Within QSGW with the vertex, pyrite-type CdSe₂ is found to have a vertex-corrected QSGW band gap of 1.75 eV and a minimum direct band gap from QSGW with vertex corrections of 1.97 eV.

Within QSGW with the vertex, TiAlLaSrO₆ in R3 is found to have a vertex-corrected QSGW band gap of 5.63 eV and a minimum direct band gap from QSGW with vertex corrections of 5.66 eV.

Within QSGW with the vertex, Sr3P2H4 in C2/m is found to have a vertex-corrected QSGW band gap of 2.44 eV and a minimum direct band gap from QSGW with vertex corrections of 3.31 eV.

In the lab, Ga2Se3 (Cc) shows a band gap of 2.28 eV (optical absorption edge). Within QSGW with the vertex, β-Ga₂Se₃ in Cc is found to have a vertex-corrected QSGW band gap of 2.66 eV and a minimum direct band gap from QSGW with vertex corrections of 2.66 eV.